Calculated properties

r2SCAN+D3(BJ) predicts that Sn4ZrS9Te [P3m1] (remark: doubtful: two programs disagree under rVV10) has a lattice constant c of 30.12 Å.
SevenNet-l3i5 (machine-learned potential) gives rhombohedral BiLu$_{2}$Te [R$\bar{3}$m] a lowest optical phonon at the zone centre (negative if imaginary) of 62.96 cm⁻¹.
In experiments on HfSe2 (P-3m1), the band gap is 1.1 eV. rev-vdW-DF2 predicts that CdI2-type hafnium(IV) selenide (remark: doubtful: two programs disagree under rev-vdW-DF2) has a calculated band gap of 0.5 eV.
PBEsol gives rhombohedral cadmium carbodiimide (CdCN$_{2}$) [R$\bar{3}$m] a calculated band gap of 2.3 eV.
r²SCAN predicts that orthorhombic ordered Ga$_{0.5}$Al$_{0.5}$N [Pmmn] (at 8 GPa) has a volume of 9 Å³ per atom.
r²SCAN predicts that Mg2YAg3 [P4/mmm] has a density of 6.401 g/cm³, a mean distance to the nearest neighbour of 2.912 Å, a lattice constant a of 3.363 Å, a lattice constant c of 10.58 Å and a mean distance from the Ag site to its 14 nearest neighbours of 3.158 Å.
HSE06 predicts that InAuSn [F-43m] (on the lattice of InNiSn) has a density of states within about 0.2 eV of the Fermi level of 0.201 states/eV per atom and a mean Fermi velocity of 13.22 10⁵ m/s.
r2SCAN+rVV10 gives Sc4Ag4AlGa3 [Imm2] a volume of 18 Å³ per atom.
r²SCAN gives orthorhombic germanium disulphide (GeS$_{2}$) [Pna2$_{1}$] a lowest optical phonon at the zone centre (negative if imaginary) of 69.53 cm⁻¹, a mean lattice thermal conductivity at 300 K of 3.555 W/(m K) and a mean lattice thermal conductivity at 300 K with a single isotope of each element of 3.606 W/(m K).
r2SCAN+rVV10 predicts that rhombohedral tin sesquiselenide (Sn$_{2}$Se$_{3}$) [R$\bar{3}$m] has a density of 6.055 g/cm³, a mean distance to the nearest neighbour of 2.778 Å, a lattice constant a of 3.997 Å, a lattice constant c of 28.20 Å and a mean distance from the Sn site to its 6 nearest neighbours of 2.833 Å.
PBEsol predicts that monoclinic AcNa$_{2}$STe$_{3}$Y [Pm] has a volume of 31 Å³ per atom.
PBEsol predicts that rhombohedral B$_{2}$Ba$_{2}$CaO$_{6}$ [R$\bar{3}$m] has a hole mass (harmonic mean over directions) of 1.500 m_e, a shear modulus (Hill average) of 22.47 GPa, a Young's modulus (Hill average) of 62.11 GPa, an elastic constant C11 of 176.8 GPa and an elastic constant C12 of 111.8 GPa.
r²SCAN predicts that tetragonal BaGe$_{3}$Pd [I4mm] (-1% uniaxial strain along [110]) has a mean transverse strain of 0.297 %.
PBEsol gives K2TiF4Cl2 [C2/m] a volume of 19 Å³ per atom.
r2SCAN-L gives ScRhAu2 [I4/mmm] a volume of 17 Å³ per atom.
HSE06 predicts that trigonal Cl$_{6}$MnNaSc [P312] has a calculated band gap of 4.6 eV.